First-principles data

| formula | space group | case | method | remark | result | experiment |
|---|---|---|---|---|---|---|
| rhombohedral YC₆ | R-3m | - | vdW-DF3-opt1 | - | density of states within about 0.2 eV of the Fermi energy 0.227 states/eV per atom | - |
| pyrochlore Ca₂Ta₂O₇ | - | under uniaxial strain of -1.5% in the [111] direction | r²SCAN | - | energy relative to the unstrained structure 2.622 meV/atom; axial stress under uniaxial loading (tensile positive) -4.341 GPa | - |
| trigonal Ga₃AlAs₂Sb₂ | P3m1 | (11-20)-plane biaxial strain: -2% | optPBE-vdW | - | frequency of the lowest Γ-point optical mode (negative values denote imaginary frequencies) 32.84 1/cm | - |
| monoclinic MgZn₂SbAs | C2/m | - | SevenNet-0 (machine-learned potential) | - | Hill-averaged shear modulus GH 11.18 GPa; Young's modulus E in the Hill approximation 31.25 GPa; max. Γ phonon freq. (computed cell) 181.5 1/cm; Poisson's ratio (Voigt–Reuss–Hill average) 0.398; longitudinal sound speed in the polycrystalline material 3.530 km s⁻¹; polycrystalline transverse sound velocity 1.454 km s⁻¹ | - |
| HfZr3Pd2 | P4mm | - | rev-vdW-DF2 | doubtful: it includes the strain energy of another functional's geometry | enthalpy of formation -0.51 eV/atom | - |
| trigonal TaNbSi₂C₄ | P3m1 | (10-10)-plane biaxial strain: -4.5% | HSE12s | - | energy relative to the unstrained structure 76.55 meV/atom; average in-plane stress (σxx + σyy)/2 (tensile > 0) -23.64 GPa | - |
| trigonal LaCu₂InO₄ | P-3m1 | +3% (0001) biaxial strain, out-of-plane dimension fixed | PBEsol | - | energy relative to the unstrained structure 18.23 meV/atom; average in-plane stress (σxx + σyy)/2 (tensile > 0) 5.733 GPa | - |
| orthorhombic HfTiPd₂W₂ | Imm2 | under uniaxial strain of +2.25% in the [010] direction | rev-vdW-DF2 | - | V/N 17.1 A^3/atom | - |
| tetragonal TaTiNb₄Si₄ | P4/m | (001)-plane biaxial strain: +1% | r²SCAN | without LO-TO splitting | maximum zone-center phonon frequency (no LO-TO splitting) 472 1/cm | - |
| InSc3SeTe5 | R3m | - | rVV10 | - | calculated Eg (direct) 0.946 eV | - |
| rhombohedral ZnAlPS | R3m | - | PBEsol | - | enthalpy of formation -0.71 eV/atom | - |
| tetragonal CaFeMnGe₂ | I-4m2 | - | PET-OMat-S (machine-learned potential) | - | enthalpy of formation -0.34 eV/atom | - |
| monoclinic Sr₄CdHgAs₄ | Cm | (001)-plane biaxial strain: -0.5% | HSE06 | - | frequency of the lowest Γ-point optical mode (negative values denote imaginary frequencies) 48.73 1/cm | - |
| hexagonal VFeP | P6₃/mmc | - | PET-OMat-S (machine-learned potential) | without LO-TO splitting | maximum zone-center phonon frequency (no LO-TO splitting) 376 1/cm | - |
| tetragonal MgZn₂Se₃ | I-4m2 | - | r²SCAN | - | mean κ_lat (T = 300 K) 12.75 W/(m·K); phonon thermal conductivity perpendicular to the c-axis at room temperature 14.29 W/(m·K); orientation-averaged phonon thermal conductivity at room temperature for isotopically pure material 13.42 W/(m·K) | MgZn2Se3 (alloy, P63mc): thermal conductivity = 2.287 W/(m K) (295 K, photopyroelectric calorimetry) |
| trigonal BaMgAg₂V₂O₈ | P-3 | uniaxially strained by +2.25% along [1-100], zero transverse strain | HSE12s | - | calculated Eg (direct) 4.992 eV; energy relative to the unstrained structure 3.118 meV/atom; axial stress under uniaxial loading (tensile positive) 3.196 GPa | - |